Simulation summary

CdMg2O3 (P-3m1), (10-12) surface plane by r2SCAN+rVV10 => surface energy 1.07 J/m²
Sn3(PO4)2 (tin(II) orthophosphate) (P2_1/c) by Boltzmann equation in r2SCAN => share of the lattice thermal conductivity that is tunnelling between modes at 300 K by the Boltzmann equation in r2SCAN 34.42 %, mean width of the phonons, as a share of their frequency, in r2SCAN at 300 K 4.5 %
In2AgAsTe2 (I-4m2) by r²SCAN => magnetic moment 0.00 μB per atom
sulvanite-type copper tantalum telluride by DD-RSH-CAM with spin-orbit coupling => theoretical band gap 1.71 eV
Pd2BiTe (P-6m2) by r2SCAN+rVV10 => formation energy -0.36 eV per atom
ZrSc8N6 (R-3) by r²SCAN => magnetic moment 0.00 μB per atom
Ti5C3As2 (R-3m) by PBEsol => phonon-limited resistivity at 300 K along the best direction 30.19 μΩ cm, ratio of the highest to the lowest resistivity by direction 1.05, phonon-limited resistivity at 77 K by Ziman's formula 2.86 μΩ cm, rise of the phonon-limited resistivity with temperature at 300 K 0.432 % per K, Drude lifetime of the electrons at 300 K 10.1 fs, plasma energy in PBEsol 3.95 eV
Na2ZnSiO4 (Pc) by HISS => theoretical band gap by HISS 6.08 eV, theoretical excess of the least direct gap over the band gap by HISS 0.20 eV
SnAuSm (P6_3mc) by r²SCAN => density 10.60 g/cm³, energy above competing phases 34 meV/atom, states at Fermi level 0.13 per eV per atom
TiFeSr3O7 (I4mm) by r2SCAN+U (remark: the magnetic order is undecided) => magnetic moment 0.33 μB per atom
CdCN2 (cadmium carbodiimide) (R-3m) by r2SCAN+rVV10 => bulk modulus 103 GPa
W2Ti2C3 (C2/m) by r²SCAN => theoretical band gap 0.00 eV
InSiTe (R-3m) by r2SCAN+rVV10 => shear modulus 21 GPa, Young's modulus 51 GPa
B2 GaNi by revTPSS => formation energy -0.45 eV per atom; vs measured: formation enthalpy -89.7 kJ/mol (give or take 0.02, by high-temperature direct synthesis calorimetry)
AuGaTeSe (Cc), (010) surface by r2SCAN+rVV10 => ionization energy 5.81 eV
Be2MgTe3 (Cc), temperature: 300, mass of: Te, mass: 27.5 by Boltzmann equation in r2SCAN, with Te's mass set to 27.5 => share of the lattice thermal conductivity that is tunnelling between modes at 300 K by the Boltzmann equation in r2SCAN, with one element's mass changed 1.05 %, share of the heat-carrying phonons' scattering that is by four-phonon collisions at 300 K by the Boltzmann equation in r2SCAN, with one element's mass changed 7.2 %, free path beyond which half of the heat is carried at 300 K by the Boltzmann equation in r2SCAN, with one element's mass changed 151.7 nm, lattice thermal conductivity along a at 300 K by the Boltzmann equation in r2SCAN, with one element's mass changed 17.93 W/(m K), lattice thermal conductivity along b at 300 K by the Boltzmann equation in r2SCAN, with one element's mass changed 16.74 W/(m K), lattice thermal conductivity along c at 300 K by the Boltzmann equation in r2SCAN, with one element's mass changed 17.40 W/(m K)